- TlCl (thallium chloride) in #63, -0.5% biaxial strain in the (100) plane: HSE06@PBE calculated band gap 2.87 eV; vs observed: unstrained TlCl (CsCl structure, Pm-3m): band gap = 3.25 eV (4.2 K, indirect, X6+ to R6-)
- CuCrO2 in R-3m: r2SCAN (remark: not the ground state) lowest optical phonon frequency at Γ (imaginary shown as negative) 137.9 cm^-1
- ClTeY in #186: PBE+D3(BJ) mass density 4.607 g/cm³, average nearest-neighbour interatomic distance 2.853 angstrom, cell parameter a 4.234 angstrom, unit-cell edge length c 11.70 angstrom, average of the 6 shortest interatomic distances from the Y site 2.887 angstrom
- B₇GaN₆P₂ in #8, at 1.5 GPa: PBE+D3(BJ) cell parameter a 25.78 angstrom, length of lattice vector b 2.725 angstrom, unit-cell edge length c 4.791 angstrom, mass density 2.887 g/cm³, average nearest-neighbour interatomic distance 1.535 angstrom, average of the 3 shortest interatomic distances from the Ga site 1.762 angstrom
- Pb2BiNbO6 in P4/mmm: PBE+rVV10L+U electronic density of states near the Fermi level (within about 0.2 eV) 0.209 states/eV per atom
- ClInPTa, sheet, +1.5% biaxial strain in its plane: LDA (remark: doubtful) VBM depth below vacuum 4.34 eV
- Cr2SiO4 in Fddd, +3% uniaxial strain along [001], other dimensions held: PBE largest atomic spin magnetic moment 2.791 μ_B, elastic strain energy 10.09 meV/atom, uniaxial stress σ (positive in tension) 9.450 GPa
- Co₃Fe in #166: revTPSS electronic density of states near the Fermi level (within about 0.2 eV) 0.899 states/eV per atom, ⟨vF⟩ 3.466 10⁵ m/s, spin polarization around the Fermi energy -62.74 %, largest atomic spin magnetic moment 2.374 μ_B
- AgPO₃ (silver metaphosphate) in #227: PET-MAD-S 1.6+D3(BJ) (machine-learned potential) (remark: without LO-TO splitting) highest optical phonon frequency at Γ 852 cm^-1
- MoSeTe in P-6m2: r2SCAN (remark: doubtful: it includes the strain energy of another functional's geometry) enthalpy of formation -0.49 eV per atom
- ScTaO₄ (scandium tantalate) in #115: PBEsol direction-averaged hole mass mh (harmonic mean) 1.186 m₀
- BiMn₂SbYb in #156: PBEsol (remark: 4f moments left out) largest atomic spin magnetic moment 3.732 μ_B; vs observed: BiMn2SbYb (alloy, P-3m1): ordered moment = 3.5 μB (for Mn, 2 K, neutron diffraction)
- Bi₂FeLaO₆ in #146: PBEsol (remark: doubtful) CBM effective mass 3.71 m₀
- ordered Ba₀.₅Sr₀.₅TaO₃ in #38: PBEsol average volume per atom 13.3 Å³ per atom
- WC-type tungsten mononitride, -1.5% biaxial strain in the (0001) plane: AM05 electronic density of states near the Fermi level (within about 0.2 eV) 0.489 states/eV per atom, ⟨vF⟩ 7.446 10⁵ m/s, elastic strain energy 9.975 meV/atom, mean in-plane stress (negative in compression) -10.39 GPa
- C₅Ta₆ in #12, on the lattice of W6C5: LDA electronic density of states near the Fermi level (within about 0.4 eV) 0.293 states/eV per atom